Within PBEsol, CsKCd2SPo2 [Cm] (+1.2% biaxial strain in the (001) plane) is found to have a theoretical band gap of 0.98 eV.

BiGaO6Sr2 [C2/m] was studied in HSE06, where its theoretical band gap equals 1.81 eV.

Within HSE06, AlAuSe2 [I-42d] is found to have a theoretical band gap of 1.15 eV.

Experimentally, YTaN2O (alloy, Pnma) has a band gap of 2.1 eV (diffuse reflectance). YTaN2O [Pmc21] was studied in MN12-SX, where its theoretical band gap equals 2.56 eV.

Within B3PW91, AgI5Na4 [Immm] is found to have a theoretical band gap of 3.76 eV.

VTlF3 [Pm-3m] was studied in rSCAN, where its theoretical band gap equals 0.97 eV.

AsCZr2 [R3m] was studied in HSE06, where its theoretical band gap equals 0.00 eV.

Ru3Ta2Ti [P4/mmm] was studied in HSEsol, where its theoretical band gap equals 0.00 eV.

Within HSE06, O3PbW [Pm-3m] is found to have a theoretical band gap of 0.00 eV.

Within r²SCAN+D3(BJ), Ag2I6KLa [R3] is found to have a theoretical band gap of 2.25 eV.

Within HSE06+D3(BJ), HfMoS3Te [P3m1] (at 4 GPa) is found to have a theoretical band gap of 0.00 eV.

K2O4RbRe [I-4] (at 15 GPa) was studied in HSE06, where its theoretical band gap equals 3.74 eV.